First-principles data

[AM05] MgTe (F-43m), +1% uniaxial strain along [110]: cell volume per atom = 34.6 A^3/atom [experiment: unstrained MgTe (P63mc): volume = 32.42 Å³/atom (diffraction)]
[DFT (PBEsol)] MnNiO2 (Cmmm): cell volume per atom = 9.4 A^3/atom
[DFT-LDA] CsC (P-62m): cell volume per atom = 28.9 A^3/atom
[r2SCAN meta-GGA] Ag2PbBr4 (C2/m) (remark: doubtful: it relaxed to a cell whose proportions differ from the given one's by over 8%): cell volume per atom = 31.6 A^3/atom
[DFT-LDA] LiTiRhPb (F-43m): cell volume per atom = 15.3 A^3/atom
[DFT (PBEsol)] BaAg2HfSe3S (P1): cell volume per atom = 26.3 A^3/atom
[HSE06 hybrid DFT] MnSi2 (P4/mmm): cell volume per atom = 12.7 A^3/atom
[vdW-DF2] ScZr2 (I4/mmm): cell volume per atom = 24.4 A^3/atom
[DFT (PBEsol)] Cs2V2Br5Cl (Amm2) (remark: not the ground state): cell volume per atom = 30.2 A^3/atom
[DFT (PBEsol)] BeMgCd2Te2Se2 (Cmm2): cell volume per atom = 27.3 A^3/atom
[HSE06 hybrid DFT] Ti4ZnCoN2 (Amm2): cell volume per atom = 11.8 A^3/atom
[r2SCAN meta-GGA] Sr2TiRuO6 (I4/m): cell volume per atom = 12.0 A^3/atom
[r²SCAN+rVV10] bct Si (I4/mmm), 4 GPa: cell volume per atom = 20.3 A^3/atom [experiment: Si (Fd-3m) at ambient pressure: volume = 20.02 Å³/atom (300 K, diffraction)]
[DFT (PBEsol)] Ga2Al2PSbAs2 (Fmm2): cell volume per atom = 23.5 A^3/atom
[r²SCAN+D3(BJ)-ATM] HfSe2Br2 (C2/m): cell volume per atom = 27.5 A^3/atom
[DFT (PBEsol)] BaAl2O4 (P6_322), +3% axial strain in the [0001] direction: cell volume per atom = 15.0 A^3/atom [experiment: unstrained BaAl2O4 (P6322): volume = 14.82 Å³/atom (diffraction)]